According to GFN1-xTB (tight binding), As substituting for Se in NbWS3Se (P3m1) (11.1% As) has a density of states within about 0.4 eV of the Fermi level of 0.629 states/eV per atom.
According to r2SCAN meta-GGA, a neutral silicon vacancy in RuNi3Si8 (Pm-3m) (supercell size: 24 atoms) has a density of states within about 0.4 eV of the Fermi level of 0.308 states/eV per atom.
At the DFT (PBEsol) level, CuCrS2 (R3m) shows a largest spin moment on one atom of 2.816 μB. Measurements on CuCrS2 (R3m) find an ordered moment of 2.37 μB (for Cr, by neutron diffraction).
According to DFT (PBEsol), the (100) surface of Hg5Se4Te (I-4m2) (6.6 Å film) has an ionization energy of 5.10 eV.
At the PBEsol+D3 level, AgKSiO3 (C2/c) shows a volume of 13.5 Å³/atom.
According to revTPSS, a neutral As-on-Ga antisite (site 1 of 4) in Ga4Al2As5N (Pm) (24-atom cell, from the pure elements) (remark: doubtful: it includes the strain energy of another functional's geometry) has a defect formation energy of 1.55 eV.
At the WC level, Sb substituting for Mo in MoSiC2 (P-4m2) (1 in 8) (remark: doubtful: it includes the strain energy of another functional's geometry) shows a substitution energy of 1.09 eV.
According to DFT (PBE), a PdCo6(100) slab (C2/m) (12.6 Å thick film) has a mean distance to the nearest neighbour of 2.447 Å, a distance between the film's outermost nuclei of 11.86 Å and a shortest distance between two atoms of 2.359 Å.